DFT results

At the r2SCAN level, corundum-type chromium(III) oxide shows a mean atomic volume of 10 Å³/atom. As measured, Cr2O3 (R-3c) has a volume of 9.64 Å³/atom (diffraction).
At the PET-OMat-S+D3(BJ) (machine-learned potential) level, Cd3HgTe4 (space group P-43m) (+2% biaxial strain in the (001) plane, other dimensions held) shows a strain energy of 6.920 meV/atom and a mean in-plane stress (negative in compression) of 1.523 GPa.
At the HSE06 level, Hf3VO8 (space group P-4m2) shows a magnetic moment of 0.1 μB per atom.
At the BLYP level, B2 TiCu (space group Pm-3m) (relaxed from P4/mmm) shows a mean density of states in a window of roughly ±0.2 eV centred on EF of 1.882 states/eV per atom and a mean Fermi speed of 1.958 10⁵ m/s.
According to HSE06, KNbO3 (space group Amm2) has a calculated energy band gap of 3.4 eV.
At the PBE+D3(BJ) level, ScSbSe2Te (space group P2/m) shows a ΔHf of -0.8 eV atom⁻¹.
According to PBE, tetragonal germania has a mean atomic volume of 10 Å³/atom. When it is measured, the volume is 9.21 Å³/atom (diffraction).
According to PBEsol, orthorhombic Hf2ZrGeS8 (space group Pmm2) (at a pressure of 4.5 GPa) has a lattice constant a of 4.554 Å, a cell length b of 7.818 Å, a lattice constant c of 6.344 Å, a theoretical density of 5.715 g/cc, a ⟨dNN⟩ of 2.416 Å and an average of the 8 shortest interatomic distances from the Ge site of 2.658 Å.
According to PBE, PtNiGe2 (space group Pmc21) (+0.5% uniaxial strain along [100]) has a mean density of states in a window of roughly ±0.2 eV centred on EF of 0.285 states/eV per atom, a strain energy of 0.127 meV/atom and a σ_uniaxial (tensile > 0) of 0.634 GPa.
According to LDA, FePdNi2 (space group R3m) has a calculated energy band gap of 0.0 eV.
According to PBEsol, rhombohedral Al2PSb (space group R3m) (biaxially strained by -0.8% in the (11-20) plane) has a mean atomic volume of 24 Å³/atom.
According to GFN1-xTB (tight binding), TaW3Se8 (space group Pmm2) (+3% biaxial strain in the (010) plane) has a mean atomic volume of 19 Å³/atom.
According to r2SCAN, B20 cobalt monogermanide has a mean atomic volume of 12 Å³/atom.
According to SCAN, cubic Pt3Hg (space group Pm-3m) has a mean atomic volume of 16 Å³/atom.
At the PBEsol level, trigonal SnSi5C6 (space group P3m1) (at a pressure of 6 GPa) shows a minimum optical phonon frequency ω_min at the Γ point (imaginary modes negative) of 88.59 cm^-1.
According to r2SCAN, Ti3Cu2Al2 (space group I4mm) (-3% biaxial strain in the (001) plane) has a mean density of states in a window of roughly ±0.2 eV centred on EF of 0.666 states/eV per atom, a strain energy of 13.93 meV/atom and a mean in-plane stress (negative in compression) of -4.841 GPa.
At the HSE06 level, trigonal CuVS2 (space group P-3m1) (remark: not the ground state) shows a largest local magnetic moment (spin contribution) of 1.753 μB.
At the SevenNet-l3i5+D3(BJ) (machine-learned potential) level, tetragonal Cs2NiO2 (space group I4/mmm) (biaxially strained by -2.4% in the (001) plane) shows a strain energy of 3.997 meV/atom and a mean in-plane stress (negative in compression) of -1.024 GPa.
At the MACE-MPA-0 (machine-learned potential) level, SnSiGeO6 (space group P1) (+2.4% biaxial strain in the (010) plane) shows a mean atomic volume of 16 Å³/atom.
At the r2SCAN level, tetragonal HfW2VO8 (space group P-4m2) shows a mean density of states in a window of roughly ±0.4 eV centred on EF of 0.343 states/eV per atom, a degree of spin polarisation around EF of 9.97 % and a largest local magnetic moment (spin contribution) of 1.868 μB.
At the r2SCAN level, tetragonal K2AgF4 (potassium tetrafluoroargentate(II)) (space group I4/mmm) (biaxially strained by -1.5% in the (110) plane) shows a lattice constant a of 4.273 Å, a lattice constant c of 13.25 Å, a theoretical density of 3.600 g/cc, a ⟨dNN⟩ of 2.267 Å, a minimum first-shell distance around F of 2.137 Å and a maximum first-shell bond length around fluorine of 2.209 Å.
According to PBE, a sheet of Bi3SbTe6 has an electron affinity (EA) of 4.3 eV.
According to PBE, monoclinic NaScSTe (space group P2/m) (Pm site ordering, fraction of unlike pairs = 67%) has a mean density of states in a window of roughly ±0.4 eV centred on EF of 0.287 states/eV per atom and a relative energy taking the R3m atomic ordering with 33% unlike-species pairs as zero of 214.3 meV/atom.
At the PET-OMAD-S (machine-learned potential) level, orthorhombic TiSnS4 (space group Imma) shows a ΔHf of -0.8 eV atom⁻¹.
According to PBE, trigonal TiCuAl (space group P3m1) (remark: doubtful: differences from other cells or methods may come from unequal k-meshes, smearings or other settings) has an arithmetic mean of the Voigt and Reuss shear moduli of 46.25 GPa, an E_Hill of 120.9 GPa, an elastic constant C11 of 166.7 GPa, an elastic constant C12 of 61.54 GPa, an elastic constant C13 of 68.23 GPa and an elastic constant C33 of 221.2 GPa.
At the PET-MAD-S 1.6 (machine-learned potential) level, tetragonal Sc2PCl3 (space group P4/mmm) (remark: without LO-TO splitting) shows an ω_max(Γ) of 280 cm^-1.
At the PBEsol+D3(BJ) level, trigonal Cd2OTe (space group P3m1) shows a mean density of states in a window of roughly ±0.2 eV centred on EF of 0.258 states/eV per atom.
According to r2SCAN, monoclinic NaBiTi2O6 (bismuth sodium titanate) (space group C2/m) (biaxially strained by -2% in the (100) plane) has a mean atomic volume of 15 Å³/atom.
At the LDA level, MnB2 (space group P6/mmm) (remark: not the ground state) shows a magnetic moment of 0.6 μB per atom. As measured, it has a saturation moment per atom of 0.0633 μB (AlB2 type).
At the optB88-vdW level, monoclinic AlScHf2O7 (space group C2) (remark: doubtful) shows an orientationally averaged effective hole mass (harmonic average) of 2.529 m0.
At the rev-vdW-DF2 level, hexagonal SbBN2 (space group P-6m2) shows a ΔHf of 1.7 eV atom⁻¹.
At the PBE level, GaAs (gallium(III) arsenide) (sheared by +3% between the [110] and [001] axes) shows an orientationally averaged effective hole mass (harmonic average) of 0.073 m0. When unstrained GaAs (zincblende, F-43m) is measured, the hole mass is 0.45 m_e.